First-principles data

At the mBJ level, Lu₂ScAlO₆ (space group I4/m, no. 87) (P = 4 GPa) shows a calculated band gap Eg of 5.58 eV. According to PBEsol, CdTe (space group Fm3̄m, no. 225) (lattice parameters set to MnTe values) has a calculated band gap Eg of 0.00 eV. Experiment gives unstrained CdTe (phase not stated) a band gap of 1.5 eV (bulk crystal). According to PBE, ScAlN₂ (space group P3m1, no. 156) has a calculated band gap Eg of 3.16 eV. At the HSE06@PBE level, alpha-Zr₂N₂S shows a calculated band gap Eg of 1.65 eV. In the lab, Zr2N2S (P63/mmc) shows an optical gap of 2.9 eV (film, nanostructure, 99 nm, ellipsometry). According to HSE06@PBE, Ba₂HgAl₂O₆ (space group R3̄m, no. 166) has a calculated band gap Eg of 2.53 eV. At the HSE03 level, a sheet of TiSeTe shows a calculated band gap Eg of 0.00 eV. According to GW (G0W0 from PBE), AuBiCl4 (space group Cmmm) (at 6 GPa) has a calculated band gap Eg of 1.84 eV. According to RPBE, Zr₂CN (space group R3̄m, no. 166) (under biaxial strain of -0.5% in the (0001) plane) has a calculated band gap Eg of 0.00 eV. According to PBE+D4, LaLuAl₂O₆ (space group I4̄2m, no. 121) (under biaxial strain of +2% in the (001) plane) has a calculated band gap Eg of 4.02 eV. At the HSEsol level, AlGa₃O₆ (space group Cm, no. 8) shows a calculated band gap Eg of 4.22 eV. In the lab, Al0.5Ga1.5O3 (alloy, monoclinic beta, C2/m) shows a band gap of 5.15 eV (film, XPS energy loss onset). According to r2SCAN, Ta2W2CN (space group P2/m) (+1.5% uniaxial strain along [100], other dimensions held) has a calculated band gap Eg of 0.00 eV. At the GFN1-xTB (tight binding) level, GeSi3 (space group Cm) (+1% uniaxial strain along [100]) shows a calculated band gap Eg of 0.42 eV. According to optB88-vdW, SnW2MoS8 (space group P3m1) (-2% uniaxial strain along [11-20]) has a calculated band gap Eg of 0.00 eV. According to PBE, CuAu-ordered Ga₂AsP (+3% equibiaxial strain in (001), other strain components zero) has a calculated band gap Eg of 0.30 eV. In experiments on unstrained GaP0.5As0.5 (alloy, F-43m), the band gap is 2.05 eV. At the r2SCAN level, TaVC₂ (space group P4/mmm, no. 123) (lattice parameters set to TaVN₂ values) shows a calculated band gap Eg of 0.00 eV. According to LDA, In₂Ga₅P₇ (space group R3m, no. 160) has a calculated band gap Eg of 0.54 eV. At the PBEsol level, TiSe₂O₆ (space group P2₁/c, no. 14) (under biaxial strain of +1.6% in the (001) plane) shows a calculated band gap Eg of 2.52 eV. According to optB88-vdW, Pb₂HfSnO₆ (space group P4/mmm, no. 123) has a calculated band gap Eg of 2.53 eV. At the PBE level, HfTi2SiO8 (space group Pmmm) (at 7.5 GPa) shows a calculated band gap Eg of 1.34 eV. According to MS2, ZrHf2SiO8 (space group P2) has a calculated band gap Eg of 4.12 eV. According to HSE06@PBE, InAlN₂ (space group I4̄2d, no. 122) has a calculated band gap Eg of 2.49 eV. As measured, Al0.5In0.5N (alloy, wurtzite, P63mc) has an optical gap of 2.56 eV (film, sputtered on sapphire, degenerate n-type 10^20-10^21 cm-3, Burstein-Moss shifted). At the PBEsol level, Ga₄Al₃N₄P₃ (space group Cm, no. 8) shows a calculated band gap Eg of 0.24 eV. According to PBE, InGaN2 (space group P3m1) (+1.5% biaxial strain in the (10-10) plane, other dimensions held) (remark: doubtful: the gap is so narrow that the bands may be crossed or inverted) has a calculated band gap Eg of 0.04 eV. Experimentally, In0.5Ga0.5N (alloy, wurtzite, P63mc) has a band gap of 1.75 eV (film, 295 K, optical absorption). According to HSE06@PBE, zinc-blende CdS (space group F-43m) (+2% uniaxial strain along [001]) has a calculated band gap Eg of 1.99 eV. As measured, unstrained CdS (cubic, F-43m) has a band gap of 2.5 eV (298 K). According to HSE06, tetragonal ZrO₂ (uniaxial strain ε = +1.2% along [110]) has a calculated band gap Eg of 5.62 eV. Measurements on unstrained ZrO2 (tetragonal, P42/nmc) find a band gap of 5.8 eV. According to PBEsol, wurtzite BN has a calculated band gap Eg of 4.99 eV. Measurements on BN (phase not stated) find a band gap of 5.9 eV (298 K). According to HSE06@PBE, LiOH (space group P4/nmm, no. 129) (uniaxial strain ε = -1.5% along [100]) has a calculated band gap Eg of 6.17 eV. At the PBEsol level, AuAl₂Bi₂ (space group C2/c, no. 15) (uniaxial strain ε = -1% along [001]) shows a calculated band gap Eg of 0.00 eV. According to PBE0@PBE, WMoS₄ (space group P6̄m2, no. 187) (uniaxial strain ε = -2.4% along [112̄0]) has a calculated band gap Eg of 1.96 eV. In experiments on unstrained WMoS4 (alloy, P63/mmc), the band gap is 1.4 eV (photoluminescence at ambient conditions). According to GW (G0W0 from PBE), WS₂ (space group P6₃/mmc, no. 194) (+3% equibiaxial strain in (0001), other strain components zero) has a calculated band gap Eg of 1.14 eV. As measured, unstrained WS2 (P63/mmc) has a band gap of 1.4 eV (bulk, indirect). At the mBJ level, MgZn₂O₃ (space group Cmc2₁, no. 36) (Cmc21-ordered, unlike-pair fraction 33%) shows a calculated band gap Eg of 3.15 eV. In the lab, MgZn2O3 (alloy, P63mc) shows a band gap of 3.99 eV (film, optical transmission). At the GW (G0W0 from PBEsol) level, NiAs-type MgSe shows a calculated band gap Eg of 3.55 eV. In the lab, MgSe (zinc blende, F-43m) shows a band gap of 4.05 eV (300 K).